Task: estimate the LAK result for NaHg in R-3m (at 4 GPa).
Answer: theoretical band gap 0.00 eV

Task: estimate the PBEsol result for Ca2AuN in Cmcm.
Answer: theoretical band gap 0.00 eV

Task: estimate the LDA result for Cs2NaAlI6 in P-3m1.
Answer: theoretical band gap 1.76 eV

Q: What does GW (G0W0@HSE06) give for Ga4PAsSb2 in I-42m?
A: The theoretical band gap is 1.28 eV.

Task: estimate the HSE12s result for InAlPSb in P21/m.
Answer: theoretical band gap 0.00 eV

Q: What does DD-r2SCANH give for KGaSnS4 in I-4?
A: The theoretical band gap is 4.25 eV.
Experiment gives KGaSnS4 (cubic, Pa-3) a band gap of 2.1 eV.

Q: What does PBEsol give for Eu2PBr in R-3m (-1% uniaxial strain along [11-20])?
A: The theoretical band gap is 0.00 eV.

Task: estimate the PBEsol result for hexagonal Ni3Sn (+2% uniaxial strain along [0001]).
Answer: theoretical band gap 0.00 eV
Experiment gives unstrained Ni3Sn (P63/mmc) a band gap of 0 eV (metallic, no gap).

Task: estimate the r2SCAN result for Sb6MoO12 in R-3.
Answer: theoretical band gap 2.14 eV

Task: estimate the HSE06 result for ferroelectric orthorhombic HfO2 (-0.75% uniaxial strain along [001]).
Answer: theoretical band gap 6.10 eV
Experimentally, unstrained HfO2 (amorphous) has a band gap of 5.7 eV (electron energy loss spectroscopy).

Task: estimate the HSE06 result for GeSnSSe3 in Cm (on the lattice of TiSnSSe3).
Answer: theoretical band gap 0.70 eV

Q: What does HISS give for Ta3Ti2W3 in Immm (+1.6% uniaxial strain along [001], other dimensions held)?
A: The theoretical band gap is 0.00 eV.